Computed values

HSE06@PBE gives neutral aluminum on the gallium site (site 1 of 2) in monoclinic InGaAlAs₃ in Pm (24-atom host supercell) a calculated widest gap near the Fermi level of 1.309 eV and a calculated gap between filled and empty levels of 1.309 eV.
r2SCAN+D3(BJ) gives Pb substituting for Bi in demicheleite-(I) (BiSI) in Pnma (1 in 8) a calculated widest gap near the Fermi level of 2.053 eV and a calculated gap between filled and empty levels of 0.000 eV. Experimentally, undoped BiSI (Pnma) has a band gap of 1.59 eV.
HSE06 predicts that a substitutional aluminum impurity at the silicon site in orthorhombic SiSe₂ (biaxial ε_∥ = +1% on (100), 8.33% Al) (remark: doubtful: a missing or small moment may come from starting with too little spin, or none) has a calculated widest gap near the Fermi level of 2.377 eV, a net spin moment of the cell of 0.000 μB and a largest spin moment on one atom of 0.000 μB. As measured, undoped SiSe2 (phase not stated) has a band gap of 2.4 eV.
PBE0 predicts that a neutral Al-on-Ga antisite (site 3 of 5) in Ga5AlAs6 in P3m1 (36-atom cell) has a calculated widest gap near the Fermi level of 2.171 eV and a calculated gap between filled and empty levels of 2.171 eV.
LDA gives rhombohedral InAl₂GaS₆ in R3 a calculated widest gap near the Fermi level of 1.694 eV and a calculated gap between filled and empty levels of 1.694 eV.
r2SCAN predicts that a neutral boron vacancy in a sheet of BAs (32-atom host supercell) has a calculated widest gap near the Fermi level of 0.809 eV and a calculated gap between filled and empty levels of 0.000 eV.
HSE06@PBE gives monoclinic SnGe₄SiN₈ in C2/m a calculated widest gap near the Fermi level of 2.754 eV and a calculated gap between filled and empty levels of 2.754 eV.
HSE06 gives a substitutional copper impurity at the calcium site (6-fold site) in trigonal Ca₂AsCl in P3m1 (+1.5% biaxial strain in the (0001) plane (indexed on the ordered cell), 1 in 18) a calculated widest gap near the Fermi level of 1.847 eV, a calculated gap between filled and empty levels of 0.542 eV and a largest spin moment on one atom of 0.186 μB.
PBEsol predicts that a substitutional indium impurity at the silicon site (6-fold site) in rhombohedral Ge₂SiN₄ in R3m (1-in-4 replacement) has a calculated widest gap near the Fermi level of 1.486 eV and a calculated gap between filled and empty levels of 0.000 eV.
r2SCAN+rVV10 predicts that Zr substituting for Hf in monoclinic HfO2 in P21/c (1 in 8) has a calculated widest gap near the Fermi level of 4.426 eV and a calculated gap between filled and empty levels of 4.426 eV. Measurements on undoped HfO2 (monoclinic, P21/c) find a band gap of 6.0 eV (approximate).
LDA gives sodalite-type Ca₄Al₆O₁₃ a calculated widest gap near the Fermi level of 3.827 eV and a calculated gap between filled and empty levels of 3.827 eV.
HSE06 gives monoclinic Cd₈Se₃Te₅ in Pm a calculated widest gap near the Fermi level of 1.146 eV and a calculated gap between filled and empty levels of 1.146 eV.
r2SCAN gives a neutral Li vacancy in LiBeAs in P4/nmm (48-atom cell) a calculated widest gap near the Fermi level of 1.507 eV and a calculated gap between filled and empty levels of 0.000 eV.
PBEsol gives Si a calculated widest gap near the Fermi level of 0.502 eV and a calculated gap between filled and empty levels of 0.502 eV. Measurements on it find a band gap of 1.14 eV (diamond).
PBE0 predicts that a neutral titanium vacancy in tetragonal BaSrTi₂O₆ in I4mm (30-atom host supercell) has a calculated widest gap near the Fermi level of 2.711 eV and a calculated gap between filled and empty levels of 0.000 eV. In the lab, Ba0.5Sr0.5TiO3 (alloy, Pm-3m) shows an optical gap of 3.2 eV (film, spin-coated at 8000 rpm on Si, annealed at 850 C, Tauc plot from reflectance).
r2SCAN gives a neutral K vacancy in CsK3IBr3 in Pm-3m (32-atom cell) a calculated widest gap near the Fermi level of 4.827 eV and a calculated gap between filled and empty levels of 0.000 eV.
PBE+D3 predicts that a neutral tellurium vacancy (site 1 of 2) in triclinic Te₂Se₇ in P1 (36-atom host supercell) (remark: doubtful) has a calculated widest gap near the Fermi level of 0.401 eV and a calculated gap between filled and empty levels of 0.000 eV.
HSE06 gives a substitutional cerium impurity at the indium site in rhombohedral InScO₃ in R3c (1-in-8 replacement) a calculated widest gap near the Fermi level of 3.081 eV, a calculated gap between filled and empty levels of 1.047 eV, a net spin moment of the cell of 1 μB and a largest spin moment on one atom of 0.911 μB.
r2SCAN gives neutral iodine on the bismuth site in rhombohedral AgBiAsI in R3m (28-atom host supercell) a calculated widest gap near the Fermi level of 0.392 eV and a calculated gap between filled and empty levels of 0.201 eV.
PBE gives neutral interstitial oxygen in rhombohedral BiFeO₃ (30-atom host supercell) (remark: doubtful) a calculated widest gap near the Fermi level of 0.871 eV and a calculated gap between filled and empty levels of 0.871 eV.
PBE0 gives monoclinic TiGeO₄ in C2/c a calculated widest gap near the Fermi level of 5.057 eV and a calculated gap between filled and empty levels of 5.057 eV.
PBE predicts that neutral lithium on the selenium site in cubic Li₈SeS₃ in Pm3̄m (48-atom host supercell) has a calculated widest gap near the Fermi level of 1.242 eV and a calculated gap between filled and empty levels of 0.000 eV.
r2SCAN+D3(BJ) predicts that rhombohedral CaCl₂ in R3̄m has a calculated widest gap near the Fermi level of 5.760 eV and a calculated gap between filled and empty levels of 5.760 eV. Experimentally, CaCl2 (Pnnm) has a band gap of 10.5 eV (single crystal, XPS and quantum yield).
mBJ predicts that In4GaP5 in Cm has a calculated widest gap near the Fermi level of 1.480 eV and a calculated gap between filled and empty levels of 1.480 eV. In experiments on Ga0.2In0.8P (alloy, F-43m), the band gap is 1.54 eV (single crystal, 300 K, direct, absorption).
r2SCAN gives CuPt-ordered Ga₂PAs a calculated widest gap near the Fermi level of 1.464 eV and a calculated gap between filled and empty levels of 1.464 eV. Experiment gives Ga2PAs (alloy, F-43m) a band gap of 2.0 eV (300 K).
LAK predicts that Si3As4 in P-43m has a calculated widest gap near the Fermi level of 0.721 eV and a calculated gap between filled and empty levels of 0.721 eV.
r2SCAN predicts that HfZrTi2O8 in Cmm2 has a calculated widest gap near the Fermi level of 2.655 eV and a calculated gap between filled and empty levels of 2.655 eV.
r2SCAN+rVV10 predicts that 2H-AgCoO₂ has a calculated widest gap near the Fermi level of 1.102 eV and a calculated gap between filled and empty levels of 1.102 eV.
HSE06 predicts that HgZnS2 in R3m has a calculated widest gap near the Fermi level of 1.413 eV and a calculated gap between filled and empty levels of 1.413 eV.
HSE06 gives a substitutional gallium impurity at the tin site in trigonal ZrSnSe₄ in P3̄m1 (1-in-4 replacement) a calculated widest gap near the Fermi level of 0.722 eV and a calculated gap between filled and empty levels of 0.000 eV.
PW91 gives a substitutional rhenium impurity at the ruthenium site in FeSi-type RuSi in P2₁3 (12.5% Re substitution) a calculated widest gap near the Fermi level of 0.202 eV and a calculated gap between filled and empty levels of 0.000 eV. Experimentally, undoped RuSi (P213) has a band gap of 0.31 eV (activated resistivity).
HSE06 predicts that zinc-blende AlAs in F-43m has a calculated widest gap near the Fermi level of 2.471 eV and a calculated gap between filled and empty levels of 2.471 eV. When it is measured, the band gap is 2.17 eV (298 K).